crystal & space group & case & theory & result & measured \\
\hline
FeCo2Pt & Cm & - & PBE & DOS near EF (about ±0.4 eV) 1.099 states/eV per atom; spin polarisation of the electronic states near the Fermi level -57.10 %; largest single-site spin moment (m_max) 2.812 Bohr magnetons & - \\
Ga3Ti2Hf3 & No. 193 & under biaxial strain of -0.8% in the (0001) plane & r2SCAN & DOS near EF (about ±0.4 eV) 0.612 states/eV per atom; spin polarisation of the electronic states near the Fermi level -7.55 %; largest single-site spin moment (m_max) 0.548 Bohr magnetons & - \\
Ni2Co3Si10 & No. 139 & - & r2SCAN & DOS near EF (about ±0.4 eV) 0.201 states/eV per atom & - \\
MoW2TaS8 & No. 25 & +4.5% shear, axes [100] and [001] & r2SCAN+D3(BJ) & DOS near EF (about ±0.4 eV) 0.202 states/eV per atom; energy relative to the unstrained structure 10.11 meV/atom; σ_shear 3.945 GPa & - \\
Mo5Ge3 & I4/mcm & - & r2SCAN & DOS near EF (about ±0.4 eV) 0.609 states/eV per atom & - \\
TiTaAlC & P-3m1 & P-3m1 order with 17% unlike pairs & PBE & DOS near EF (about ±0.4 eV) 0.353 states/eV per atom; energy per atom referenced to the P-3m1-ordered phase with 0% unlike pairs -13.87 meV/atom & - \\
CrPdO2 & No. 12 & uniaxial strain ∥ [010]: +3% & revPBE & DOS near EF (about ±0.4 eV) 0.247 states/eV per atom; largest single-site spin moment (m_max) 2.581 Bohr magnetons & CrPdO2 (R-3m): ordered moment 2.2 μB (for Cr, at 2 K, by neutron diffraction, on a single crystal) \\
α-diniobium carbide & No. 62 & [010] axis strained by +1.6%, remaining dimensions unchanged & WC & DOS near EF (about ±0.4 eV) 0.478 states/eV per atom & - \\